DFT results

fluorite-type cobalt disilicide by GGA-PBEsol -> elastic constant C44 93.05 GPa; vs measured: C44 84 GPa (single crystal, 298 K, ultrasonic)
h-tungstia [P6/mmm, no. 191] by MACE-MPA-0 (machine-learned potential) -> elastic constant C44 49.60 GPa, Voigt-Reuss-Hill Poisson ratio ν_VRH 0.251, longitudinal sound speed in the polycrystalline material 6.917 km s⁻¹, polycrystalline transverse sound velocity 3.990 km s⁻¹, θD from the mean sound velocity 526.8 K; vs measured: WO3 (phase not stated): Debye temperature 380 K (1 to 55 K, calorimetric, heat capacity)
Pt [Fm-3m] by GGA-PBEsol -> elastic constant C44 95.37 GPa, Voigt-Reuss-Hill Poisson ratio ν_VRH 0.378, longitudinal sound speed in the polycrystalline material 4.327 km s⁻¹, polycrystalline transverse sound velocity 1.920 km s⁻¹, θD from the mean sound velocity 260.9 K; vs measured: C44 76.5 GPa (single crystal, 300 K), Poisson's ratio 0.393, longitudinal speed of sound 4.131 km/s (298 K, quasi-isotropic), transverse speed of sound 1690 m/s (fcc), Debye temperature 240 K (low-temperature value)
CaCo2Se4 [Fd-3m] by GGA-PBEsol -> elastic constant C44 27.97 GPa, Voigt-Reuss-Hill Poisson ratio ν_VRH 0.416
InAl3SbAs3 [R3m] by MACE-MPA-0 (machine-learned potential) -> elastic constant C44 21.70 GPa, Voigt-Reuss-Hill Poisson ratio ν_VRH 0.321, Vickers hardness HV from an empirical formula 3.739 GPa, longitudinal sound speed in the polycrystalline material 4.664 km s⁻¹, polycrystalline transverse sound velocity 2.396 km s⁻¹, θD from the mean sound velocity 269.4 K
trigonal HgZn2SeTe2 [P3m1, no. 156] by GGA-PBEsol -> elastic constant C44 17.40 GPa, Voigt-Reuss-Hill Poisson ratio ν_VRH 0.325, longitudinal sound speed in the polycrystalline material 3.434 km s⁻¹, polycrystalline transverse sound velocity 1.748 km s⁻¹, θD from the mean sound velocity 191.8 K
L21 ScAg2In by GGA-PBE -> elastic constant C44 57.35 GPa, direction-averaged Drude plasma frequency 4.544 eV, bulk resistivity × MFP, directional mean 14.88 10⁻¹⁶ Ω m², Voigt-Reuss-Hill Poisson ratio ν_VRH 0.364
trigonal Mg4CdZnO6 [P-3m1, no. 164] by SevenNet-0 (machine-learned potential) -> elastic constant C44 56.75 GPa
tetragonal Pb3S2Se [I4/mmm, no. 139] by GGA-PBEsol -> elastic constant C44 18.33 GPa, Voigt-Reuss-Hill Poisson ratio ν_VRH 0.268, longitudinal sound speed in the polycrystalline material 3.542 km s⁻¹, polycrystalline transverse sound velocity 1.995 km s⁻¹, θD from the mean sound velocity 221.3 K
Al4As3P [P-43m] by GGA-PBE -> elastic constant C44 53.44 GPa, Voigt-Reuss-Hill Poisson ratio ν_VRH 0.255, Vickers hardness HV from an empirical formula 6.278 GPa, longitudinal sound speed in the polycrystalline material 6.185 km s⁻¹, polycrystalline transverse sound velocity 3.546 km s⁻¹, θD from the mean sound velocity 413.4 K
tetragonal BaFe2PbO6 [P4/mmm, no. 123] by PET-OMat-S (machine-learned potential) -> elastic constant C44 86.12 GPa, Voigt-Reuss-Hill Poisson ratio ν_VRH 0.263, longitudinal sound speed in the polycrystalline material 5.429 km s⁻¹, polycrystalline transverse sound velocity 3.080 km s⁻¹, θD from the mean sound velocity 438.4 K
rhombohedral nickel(II) stannate [R3c, no. 161] by rigid-ion Morse (force field) -> elastic constant C44 105.3 GPa, Voigt-Reuss-Hill Poisson ratio ν_VRH 0.273, longitudinal sound speed in the polycrystalline material 6.889 km s⁻¹, polycrystalline transverse sound velocity 3.853 km s⁻¹, θD from the mean sound velocity 572.9 K
hexagonal Pb2CGe [P6_3mc, no. 186] by PET-OMat-S (machine-learned potential) -> elastic constant C44 17.19 GPa
In2GaAlSe6 [R3] by MACE-MPA-0 (machine-learned potential) -> elastic constant C44 9.10 GPa, Voigt-Reuss-Hill Poisson ratio ν_VRH 0.391, longitudinal sound speed in the polycrystalline material 3.802 km s⁻¹, polycrystalline transverse sound velocity 1.610 km s⁻¹, θD from the mean sound velocity 188.1 K
tetragonal PbMgSSe [P4/mmm, no. 123] by GGA-PBEsol -> elastic constant C44 22.58 GPa
cubic Li2NaAs [Fm-3m, no. 225] by GGA-PBEsol -> elastic constant C44 38.69 GPa, Voigt-Reuss-Hill Poisson ratio ν_VRH 0.183, longitudinal sound speed in the polycrystalline material 5.285 km s⁻¹, polycrystalline transverse sound velocity 3.292 km s⁻¹, θD from the mean sound velocity 424.9 K
LaZn [Pm-3m], on the lattice of YZn by GGA-PBEsol -> elastic constant C44 56.36 GPa, Voigt-Reuss-Hill Poisson ratio ν_VRH 0.356
tetragonal Ti2VC3 [I4/mmm, no. 139] by MACE-MPA-0 (machine-learned potential) -> elastic constant C44 166.8 GPa, Voigt-Reuss-Hill Poisson ratio ν_VRH 0.226, longitudinal sound speed in the polycrystalline material 10.43 km s⁻¹, polycrystalline transverse sound velocity 6.207 km s⁻¹, θD from the mean sound velocity 956.6 K
hexagonal Ni6Si2Ge [P-6, no. 174] by PET-OMat-S (machine-learned potential) -> elastic constant C44 103.1 GPa
wurtzite MgO [P63mc] by SevenNet-0 (machine-learned potential) -> elastic constant C44 49.46 GPa, Voigt-Reuss-Hill Poisson ratio ν_VRH 0.324, longitudinal sound speed in the polycrystalline material 7.811 km s⁻¹, polycrystalline transverse sound velocity 3.989 km s⁻¹, θD from the mean sound velocity 577.3 K; vs measured: MgO (Fm-3m): Poisson's ratio 0.175, Debye temperature 940 K (from elastic constants, low-temperature limit); MgO (periclase, Fm-3m): longitudinal speed of sound 9.7 km/s (298 K, isotropic aggregate (VRH)); MgO (rock salt, Fm-3m): transverse speed of sound 6.05 km/s (polycrystal)
trigonal InGaAlP3 [P3m1, no. 156], lattice parameters set to InGaAlAs3 values by MACE-MPA-0 (machine-learned potential) -> elastic constant C44 29.10 GPa, Voigt-Reuss-Hill Poisson ratio ν_VRH 0.217, longitudinal sound speed in the polycrystalline material 5.256 km s⁻¹, polycrystalline transverse sound velocity 3.159 km s⁻¹, θD from the mean sound velocity 353.8 K
rhombohedral InAlS3 [R-3, no. 148] by SevenNet-0 (machine-learned potential) -> elastic constant C44 9.99 GPa, Voigt-Reuss-Hill Poisson ratio ν_VRH 0.393, longitudinal sound speed in the polycrystalline material 4.878 km s⁻¹, polycrystalline transverse sound velocity 2.048 km s⁻¹, θD from the mean sound velocity 253.7 K
trigonal CdHgZnSe3 [P3m1, no. 156] by Stillinger-Weber (force field) -> elastic constant C44 19.47 GPa, Voigt-Reuss-Hill Poisson ratio ν_VRH 0.311, longitudinal sound speed in the polycrystalline material 3.708 km s⁻¹, polycrystalline transverse sound velocity 1.943 km s⁻¹, θD from the mean sound velocity 218.3 K
B2 AuZn [Pm-3m, no. 221] by GGA-PBEsol -> elastic constant C44 58.91 GPa, Voigt-Reuss-Hill Poisson ratio ν_VRH 0.433; vs measured: C44 54.52 GPa (single crystal, ultrasonic pulse echo)